At the PBEsol+D3 level, MgGaAlSe3Te [P1] shows a theoretical VBM–CBM gap of 1.95 eV.
At the HSE level, AuZn$_{4}$Zr [P6/mmm, #191] (-0.8% (11$\bar{2}$0) biaxial strain) shows a theoretical VBM–CBM gap of 0.00 eV.
At the GGA-PBEsol level, InPt$_{4}$Sr [F$\bar{4}$3m, #216] shows a compression modulus of 156 GPa.
At the GGA-PBEsol level, CaO$_{6}$V$_{2}$ [C2/m, #12] (-4.5% (001) biaxial strain, out-of-plane dimension fixed) (remark: doubtful: two programs disagree under PBEsol) shows a strain energy of 16.95 meV per atom and a mean in-plane stress σ$_{∥}$ (positive = tensile) of -4.280 GPa.
According to r²SCAN, β-Ge$_{2}$Mo [I4/mmm, #139] (uniaxial strain ε = +1.6% along [001]) has a minimum optical phonon frequency ω$_{min}$ at the Γ point (imaginary modes negative) of 185.3 cm^-1.
At the GGA-PBEsol level, AlGaTaZn [I$\bar{4}$m2, #119] shows a ρ$_{0λ}$ averaged over transport directions of 15.18 10⁻¹⁶ Ω m², a basal-plane resistivity scaling figure of merit (ρ$_{0λ}$) of 15.93 10⁻¹⁶ Ω m², a ρλ figure of merit for c-axis transport of 13.88 10⁻¹⁶ Ω m², a Poisson's ratio (Voigt–Reuss–Hill average) of 0.233, a longitudinal sound velocity v$_{l}$ (polycrystalline) of 5.244 km s⁻¹ and a S-wave velocity of the polycrystalline material of 3.094 km s⁻¹.
At the GGA-PBEsol level, GaNbO$_{4}$ [F$\bar{4}$3m, #216] shows a compression modulus of 91 GPa.
At the GGA-PBEsol level, Cu$_{2}$LaO$_{4}$Y [P$\bar{6}$m2, #187] ((2+2) SL) shows an enthalpy of formation of -2.34 eV per atom.
At the HSE level, rock salt InN [Fm$\bar{3}$m, #225] shows a volume of 12.5 Å3/atom. As measured, InN (P63mc) has a volume of 15.39 Å³/atom (diffraction).
At the GGA-PBEsol level, TiMo6 [R-3m] (on the lattice of VMo6) shows an electronic density of states near the Fermi level (within about 0.2 eV) of 0.501 states/eV per atom.
According to MACE-MPA-0 (machine-learned potential), PdPtZr$_{2}$ [Amm2, #38] has an enthalpy of formation of -0.87 eV per atom.
At the GAM level, GaH$_{6}$Y [R$\bar{3}$m, #166] shows a theoretical VBM–CBM gap of 0.00 eV.
At the r2SCAN+rVV10 level, Mo$_{2}$SSe$_{2}$Te [P3m1, #156] shows a volume of 21.1 Å3/atom.
At the HSE level, half-Heusler FeSbTa (+1.6% (111) biaxial strain) shows a theoretical VBM–CBM gap of 1.55 eV. In experiments on unstrained FeSbTa (F-43m), the band gap is 0.53 eV (room-temperature FTIR reflectance).
According to r²SCAN, AlPd$_{2}$ [I4/mmm, #139] (using the AlAu$_{2}$ cell parameters) (remark: without LO-TO splitting) has a top zone-centre optical mode of 186 cm^-1.
According to HSE06+D3(BJ), Ga$_{2}$In$_{2}$Se$_{3}$Te [Cm, #8] has an enthalpy of formation of -0.55 eV per atom.